We ran HSE12 on monoclinic C8H18N2O4 (space group C2/m, no. 12) (at 1.5 GPa) and found that its calculated band gap is 7.19 eV.

When Cs2Te5 (space group C2/m) (on the lattice of Rb2Te5) is calculated with HSE06 hybrid DFT, the calculated band gap is 1.07 eV.

We ran HSE03 on trigonal Sr3NiSb2O9 (space group P-3m1, no. 164) and found that its calculated band gap is 1.96 eV.

We ran r2SCAN meta-GGA on BaRu2SiP (space group I4mm) (-1% uniaxial strain along [001]) and found that its calculated band gap is 0.00 eV.

When hexagonal GeC (space group P-6m2, no. 187) is calculated with HSE06 hybrid DFT, the calculated band gap is 0.00 eV.

We ran HSE06 hybrid DFT on YNiCu (space group Pmma) (+2% biaxial strain in the (100) plane) and found that its calculated band gap is 0.00 eV.

When tetragonal NaBaOH (space group P4/nmm, no. 129) is calculated with HSE06 hybrid DFT, the calculated band gap is 3.24 eV.

As measured, MoTe2 (2H, P63/mmc) has a band gap of 0.88 eV (300 K, infrared measurement at ambient conditions). We ran HSEsol on MoTe2 (space group P-6m2) and found that its calculated band gap is 1.25 eV.